Benchmark for L12 Pt3Ag

Volume: calculated: DFT-PBE 15.95 Å³/atom; HSEsol 15.1 Å³/atom; DFT-r2SCAN 15.62 Å³/atom; revPBE 16.19 Å³/atom; vdW-DF3-opt2 15.64 Å³/atom; SevenNet-l3i5 (machine-learned potential) 16.1 Å³/atom; HISS 15.41 Å³/atom; SG4 15.22 Å³/atom; optB86b-vdW 15.65 Å³/atom; r2SCAN+rVV10 15.41 Å³/atom; DFT-PBEsol 15.28 Å³/atom; DFT (LDA) 14.92 Å³/atom; BLYP 17.04 Å³/atom; DFT-HSE06 15.53 Å³/atom | expt.: 14.83 Å³/atom (diffraction)
Lattice constant a: calculated: DFT-PBEsol 3.939 Å; DFT-PBE 3.997 Å; DFT-r2SCAN 3.971 Å | expt.: 3.89 Å (L1_2); 3.88 Å (γ, L1_2 (AuCu3 type), composition approximate); 3.9 Å (AuCu3 I type (L1_2))